[rVV10] tin nickel fluoride (Sn2NiF6) [No. 147], ferromagnetic (0001) planes stacked antiferromagnetically: calculated band gap = 1.8 eV
[HSE06] titanium selenide (TiSe2) [No. 136]: calculated band gap = 0.0 eV; vs measured: TiSe2 (1T, normal state (1x1x1), P-3m1): band gap 0.07 eV (300 K, earlier equilibrium experiments)
[r²SCAN] titanium tin oxide (TiSn3O8) [No. 71], under biaxial strain of +1% in the (001) plane: calculated band gap = 2.4 eV
[B1WC] cesium sodium osmium oxide (CsNaOsO4) [No. 82]: calculated band gap = 2.3 eV
[HSE06] ScMnGa intermetallic [No. 129]: calculated band gap = 0.0 eV
[HSE06] Be2Mg3Se2Te3 [No. 160], +2% (0001) biaxial strain, out-of-plane dimension fixed: calculated band gap = 2.3 eV
[PBE0] antiferrodistortive SrTiO3: calculated band gap = 4.2 eV; vs measured: band gap 3.26 eV (perovskite, single crystal, 3 K, optical absorption)
[HSEsol] NiPdAuZn3 intermetallic [No. 139], +1.5% (110) biaxial strain, out-of-plane dimension fixed: calculated band gap = 0.0 eV
[B3LYP] Rb2KYF6 [Fm-3m]: calculated band gap = 8.3 eV
[HSE06] europium copper phosphide (EuCu4P3) [No. 123]: calculated band gap = 0.0 eV
[r²SCAN-L] CsCl-type NiTi: calculated band gap = 0.0 eV; vs measured: band gap 0 eV (austenite, metallic, no gap)
[evGW@r²SCAN] cesium potassium silver carbide (CsK2Ag3C6) [No. 12], keeping the RbK2Ag3C6 lattice: calculated band gap = 4.8 eV
[HSE06] TiCu2Al intermetallic [No. 194], under biaxial strain of +1.5% in the (0001) plane: calculated band gap = 0.0 eV
[HSEsol] Ba2SnO2Te2 [No. 11]: calculated band gap = 2.1 eV
[HSE06] Ti2PtPdGa2 intermetallic [No. 187]: calculated band gap = 0.0 eV
[HSE06] Rb2Al2PbSn [P4mm], on the lattice of Rb2In2PbSn: calculated band gap = 0.0 eV
[HSE06] ordered Al0.5Ga0.5N [No. 156], uniaxial [11-20] strain of +2.4%: calculated band gap = 3.6 eV
[HSE06+D3(BJ)] ordered Zr0.2Ti0.8Se2 [No. 164], 2 GPa: calculated band gap = 0.0 eV
[HSE06] PbHg3SeTe3 [No. 25], keeping the PbCd3SeTe3 lattice: calculated band gap = 1.0 eV
[HISS+SOC] ZrMg2Ga intermetallic [No. 139]: calculated band gap = 0.0 eV
[vdW-DF-C09] Hf3Nb3N4O6 [No. 38]: calculated band gap = 0.0 eV
[LDA (VWN)] SnS2 [R-3m]: calculated band gap = 1.1 eV; vs measured: SnS2 (hexagonal, P-3m1): band gap 2.3 eV
[LAK] Ge3SSe2Te3 [No. 156]: calculated band gap = 0.0 eV
[LDA] C7H10O5 [P21]: calculated band gap = 4.3 eV